DFT results

With r2SCAN, we obtain for Sn₂GeSi₅ (#44) a lattice constant a of 8.146 Å, a lattice constant b of 8.147 Å, a lattice constant c of 11.52 Å, a density of 3.913 g/cm³ and a mean distance to the nearest neighbour of 2.441 Å. Calculations on Hf2CoCu3Al2 (P3m1) with GAM yield a formation energy of -0.15 eV/atom. With LDA, we obtain for LuIrAl (#189) a density of states within about 0.2 eV of the Fermi level of 0.599 states/eV per atom. With PET-MAD-S 1.6 (machine-learned potential), we obtain for Ag₂HgPbS₂Te₂ (#5) a shear modulus (Hill average) of 9.89 GPa, a Young's modulus (Hill average) of 27.52 GPa, a Poisson's ratio (Hill average) of 0.391, a longitudinal speed of sound in a polycrystal of 2.893 km/s, a transverse speed of sound in a polycrystal of 1.225 km/s and an elastic Debye temperature of 133.2 K. Calculations on Nb₂RuAl₃ (#194) with PBEsol yield a volume of 15.2 Å³/atom. With r2SCAN+D4, we obtain for Au₃SbO₆ (#65) a density of states within about 0.2 eV of the Fermi level of 0.340 states/eV per atom. Calculations on TiMoCo₈Al₂ (#156) with PBEsol yield a volume of 11.5 Å³/atom. With HSE06, we obtain for K₃SbO₄ (#218) (-1.5% biaxial strain in the (001) plane) a calculated smallest direct gap of 4.504 eV, an energy relative to the unstrained cell of 2.481 meV/atom and a mean in-plane stress, positive in tension of -1.135 GPa. Calculations on Be2Ag4SiGeTe8 (Amm2) with HSE06 (remark: doubtful: it includes the strain energy of another functional's geometry) yield a formation energy of -0.19 eV/atom. Calculations on CsCl-type MgO (at 16 GPa) with TPSS yield a mean electron effective mass of 0.31 m_e. With MACE-MPA-0 (machine-learned potential), we obtain for La3Ta2N5O2 (I4/mmm) (remark: without LO-TO splitting) a highest zone-center phonon frequency of 821 cm-1. With HSE06, we obtain for ScGaN2 (P3m1) (at 3 GPa) a calculated band gap of 3.44 eV. Calculations on PdAgCuO4 (Imma) (-0.5% biaxial strain in the (001) plane) with r2SCAN yield a volume of 11.8 Å³/atom. Calculations on Na2UO4 (Cmmm) with GAM yield a volume of 17.0 Å³/atom. In the lab, Na2UO4 (Pccn) shows a volume of 14.49 Å³/atom (diffraction). Calculations on Zr4Mo4SiGe3 (Pm) with HSE06 yield a formation energy of -0.72 eV/atom. With r2SCAN+rVV10, we obtain for SbB₃N₄ (#8) (on the lattice of AlB3N4) a mean electron effective mass of 0.60 m_e.